Computed values

We ran r2SCAN+rVV10 on CdI2-type platinum diselenide and found that its density of electronic states g(E) within roughly 0.2 eV on either side of the Fermi level is 0.198 states/eV per atom.
When a nanosheet of nickel oxide (in the unit cell of SnO) is calculated with LDA, the density of electronic states g(E) within roughly 0.2 eV on either side of the Fermi level is 1.031 states/eV per atom, the spin polarization near the Fermi level is 23.27 % and the maximum site-projected spin moment is 0.121 μ_B.
When wurtzite cadmium selenide is calculated with r2SCAN, the volume is 28.9 Å^3/atom. In the lab, it shows a volume of 28.05 Å³/atom (diffraction).
When SbB7P8 (P-6m2) is calculated with GFN1-xTB (tight binding), the calculated E_g is 0.00 eV.